formula  space group  system  theory  remark  result  observed
TaMo  Cmmm  +2.25% biaxial strain in the (100) plane  PBE  without LO-TO splitting  highest optical phonon frequency at Γ 202 cm⁻¹  -
D03 Fe$_3$Ga  Fm$\bar{3}$m  -  PBE  -  electronic density of states near the Fermi level (within about 0.2 eV) 0.942 states/eV per atom; ⟨v$_F$⟩ 2.537 10⁵ m/s; spin polarization near the Fermi level -46.04 %; largest local spin magnetic moment μ$_{spin}$ 2.393 μB  ordered moment = 1.7 μB (for Fe)